Simulation summary

compound & space group & theory & formation energy [eV/atom] & experiment \\
\hline
monoclinic La$_8$AuAl$_2$ & C2/m & r²SCAN & -0.33 & - \\
monoclinic HfTeS & C2/m & r2SCAN+rVV10 & -1.36 & - \\
monoclinic Ti$_2$W & P2$_1$/m & r²SCAN & 0.04 & - \\
orthorhombic ScZr$_2$Ni$_4$Ge$_4$ & Immm & r²SCAN & -0.76 & - \\
B1 lutetium monoselenide & - & r²SCAN & -1.76 & - \\
monoclinic Rb$_3$YNp$_2$Se$_6$ & C2/m & r2SCAN+rVV10 & -1.88 & - \\
Sc3TiIr4 & P4/mmm & r²SCAN & -1.06 & - \\
monoclinic Nb$_2$Co$_3$B$_2$ & C2/m & r²SCAN & -0.42 & - \\
tetragonal MnRhSnO$_6$ & P4$_2$nm & r2SCAN+U & -1.54 & - \\
tetragonal HfZr$_2$Si$_2$ & P4/mbm & r²SCAN & -0.91 & - \\
RbK2Mg3H9 & R-3m & r²SCAN & -0.33 & - \\
orthorhombic Fr$_2$LiTaTe$_4$ & Fddd & r2SCAN+rVV10 & -0.93 & - \\
tetragonal RbLiMgS$_2$ & I$\bar{4}$m2 & r²SCAN & -1.58 & - \\
monoclinic Na$_2$MnPd$_2$O$_6$ & C2/m & r2SCAN+U & -1.28 & - \\
rhombohedral LiSrSeI & R$\bar{3}$m & r2SCAN+rVV10 & -1.82 & - \\
Ba2PdUS5 & Cmc21 & r2SCAN+rVV10 & -1.76 & - \\
V6WMo3 & P21/m & r²SCAN & -0.10 & - \\
hexagonal LaGa$_2$ & P6/mmm & r²SCAN & -0.82 & formation enthalpy = -208 kJ/mol, or -0.717 eV per atom (give or take 0.025, by direct synthesis calorimetry) \\
triclinic C$_{11}$H$_{12}$ClF$_3$N$_2$O$_2$RuS & P$\bar{1}$ & r2SCAN+rVV10 & -0.36 & - \\
trigonal Cs$_2$RhAgH$_6$ & P$\bar{3}$m1 & r²SCAN & -0.30 & - \\
monoclinic NH$_4$GaBP$_2$O$_8$(OH) & P2$_1$/c & r²SCAN & -1.80 & - \\
tetragonal Tl$_2$AgPdF$_6$ & I4/m & r²SCAN & -1.67 & - \\
rhombohedral Rb$_3$Tl$_4$InI$_8$ & R$\bar{3}$m & r2SCAN+rVV10 & -1.04 & - \\
rhombohedral Cs$_2$KWF$_6$ & R$\bar{3}$m & r2SCAN+U & -2.87 & - \\